| crystal | space group | case | lab value | method | result |
|---|---|---|---|---|---|
| Ag3TeS3F | R3m | - | - | hybrid DFT (HSE06) | effective mass of electrons 0.47 m_e |
| NbRu2Al6 | Fmmm | - | - | MACE-MPA-0 (machine-learned potential) | formation energy from the elements -0.49 eV per atom |
| C3H3BrO2 | Cmc2_1 | under 2 GPa | - | HSE06+D3 | calculated band-gap energy 4.01 eV |
| Zn6Hg2SeSTe6 | Cm | - | - | SevenNet-l3i5 (machine-learned potential) | B0 45 GPa |
| SnS2 | R-3m | - | - | rev-vdW-DF2 | arithmetic mean of the Voigt and Reuss shear moduli 21.49 GPa; Hill Young's modulus EH 53.22 GPa; single-crystal elastic constant C11 121.0 GPa; single-crystal elastic constant C12 31.47 GPa; single-crystal elastic constant C13 12.76 GPa |
| Zr3Sr4O10 | I4/mmm | +3% [100] uniaxial strain, lateral dimensions fixed | - | hybrid DFT (HSE06) | calculated band-gap energy 4.69 eV |
| IFCl2 | P-1 | - | - | DFT (LDA) | calculated lowest direct band-gap energy E_dir 1.705 eV |
| Cd4Hg2S5Se | P3m1 | - | - | DFT (PBEsol) | formation energy from the elements -0.47 eV per atom |
| tellurite (TeO2) | - | under biaxial strain of -4.5% in the (001) plane | unstrained TeO2 (Pbca): optical gap 3.7 eV (optical absorption) | RS-DDH | calculated lowest direct band-gap energy E_dir 3.663 eV |
| VWCN | P3m1 | - | - | DFT (r2SCAN) | D(E) averaged from about 0.2 eV below to about 0.2 eV above EF 0.539 states/eV per atom |
| PbSr2S3 | Immm | - | - | DFT (PBEsol) | formation energy from the elements -1.67 eV per atom |
| Au4Pt2Ca | I4/mmm | +2.4% uniaxial deformation along [110] | - | PET-OMat-S (machine-learned potential) | energy relative to the unstrained structure 5.029 meV per atom; tension-positive uniaxial stress 3.442 GPa |